Ba2TaP3 (barium tantalum phosphide) (Cmcm, #63) was studied in HSE06, where its theoretical minimum direct band gap equals 0.53 eV. Mg3In2Cl8 (P63mc) was studied in HSE06, where its theoretical minimum direct band gap equals 4.40 eV, its crystal density equals 2.52 g/cm³ and its formation energy with respect to competing phases equals 21 meV per atom. Ba3SiO (P63cm, #185) was studied in HSE06, where its theoretical minimum direct band gap equals 0.90 eV, its theoretical E_g (with SOC) equals 0.84 eV, its crystal density equals 4.91 g/cm³ and its formation energy with respect to competing phases equals 62 meV per atom. In the lab, Ba3SiO (orthorhombic inverse perovskite, Pnma) shows a band gap of 0.62 eV (ceramic, 300 K, diffuse reflectance). Within HSE06, pyrochlore Y2Ti2O7 is found to have a theoretical minimum direct band gap of 4.56 eV, a crystal density of 5.02 g/cm³ and a formation energy with respect to competing phases of -5 meV per atom. Measurements on Y2Ti2O7 (Fd-3m) find a density of 5.03 g/cm³ (pyrochlore, directly measured density).